DFT results

## LiCo2GaO4 (C2/m), at 8 GPa
DFT (PBE) results
atomic volume: 9 Å³ per atom

## Ag11CuSn4 (Amm2), +2.4% biaxial strain in the (001) plane
PET-OMat-S (machine-learned potential) results
atomic volume: 19 Å³ per atom

## NiMoP2 (P63/mmc), +1.2% strain applied along the [0001] axis
MACE-MPA-0 (machine-learned potential) results
atomic volume: 13 Å³ per atom

## EuBF4Cl (Pmn21)
PBE+U results
atomic volume: 15 Å³ per atom

## LiBaAs (P-6m2), -2.4% biaxial strain parallel to (0001)
DFT (r2SCAN) results
atomic volume: 26 Å³ per atom

## LiBS2 (R3m)
PET-OMat-S (machine-learned potential) results
atomic volume: 15 Å³ per atom

## CrNbCN (R3m)
SCAN results
atomic volume: 10 Å³ per atom

## PbSiS4 (I-4), at 1.5 GPa
PET-OMAD-S (machine-learned potential) results
atomic volume: 23 Å³ per atom

## wurtzite CdSe
DFT (PBE) results
atomic volume: 30 Å³ per atom
experiment: volume = 28.05 Å³/atom (diffraction)

## ordered InP0.25Sb0.75 (Pmm2)
MACE-MPA-0 (machine-learned potential) results
atomic volume: 33 Å³ per atom

## In5GaN6 (P3m1), -1% strain applied along the [11-20] axis
DFT (PBEsol) results
atomic volume: 15 Å³ per atom

## Pd2PtNi5 (P4/mmm)
SevenNet-l3i5 (machine-learned potential) results
atomic volume: 13 Å³ per atom

## Bi2CoAlO6 (P4/mmm)
CHGNet 0.3.0 (machine-learned potential) results
atomic volume: 11 Å³ per atom

## K4CrPtF12 (R-3m)
DFT (PBE) results
atomic volume: 17 Å³ per atom

## BaTiO3 (Amm2), -1.5% biaxial strain in the (010) plane
rigid-ion Morse (force field) results
remark: doubtful
atomic volume: 13 Å³ per atom
experiment: unstrained BaTiO3 (Amm2): volume = 12.85 Å³/atom (diffraction)

## ordered Si0.5Sn0.5 (P-3m1)
GFN1-xTB (tight binding) results
atomic volume: 27 Å³ per atom